First-principles data

formula & symmetry & case & method & result & expt. \\
\hline
Mg3HgS2Se2 & P1, No. 1 & - & GGA-PBE & lattice constant a 4.197 Å; lattice constant b 7.231 Å; lattice constant c 7.219 Å; density 3.988 g/cm³; mean distance to the nearest neighbour 2.511 Å; mean distance from Mg to its 4 nearest neighbours 2.533 Å & - \\
ordered KCl0.5Br0.5 & R-3m, No. 166 & O_Cl defect, site fraction 1/7 & GGA-PBEsol & net spin moment of the cell 0.999 μB; largest spin moment on one atom 0.731 μB & - \\
Ga8Te4SeS3 & P3m1, No. 156 & - & PET-OMat-S+D3(BJ) (machine-learned potential) & volume 26 Å³/atom & - \\
cubic BAs & F-43m & neutral As interstitial, 32-atom cell & GGA-PBEsol & largest shift of a host atom 1.094 Å & - \\
Sb2Se2Te & - & sheet & HSE & ionization energy 5.9 eV & - \\
LiNa3C2O6 & Cm, No. 8 & - & GGA-PBE & volume 12 Å³/atom & - \\
Li4C2SO5 & C2, No. 5 & - & MACE-MPA-0 (machine-learned potential) & transverse speed of sound in a polycrystal 3.247 km/s; elastic Debye temperature 478.3 K & - \\
tetragonal rutile tin dioxide & - & - & RPBE & volume 13 Å³/atom & volume = 11.92 Å³/atom (diffraction) \\
ordered InSe0.5S0.5 & R3m, No. 160 & - & HSE06@PBE & computed smallest direct gap 0.968 eV & - \\
Cu3Se2 & Cm, No. 8 & In_Cu defect (7-fold site), site fraction 1/18 & GGA-PBEsol & lattice constant a 8.882 Å; lattice constant b 8.914 Å; lattice constant c 4.389 Å; mean distance from the doped site to its 7 nearest neighbours 2.682 Å; change in volume per atom 2.983 % & - \\
(11-20)-oriented ordered ZnS0.5Se0.5 surface & R3m, No. 160 & film thickness 7.8 Å & HSE06@PBE & computed band gap 3.3 eV & - \\
HfNi2Si2 & I4/mmm & - & GGA-PBE & density of states within about 0.2 eV of the Fermi level 0.519 states/eV per atom & - \\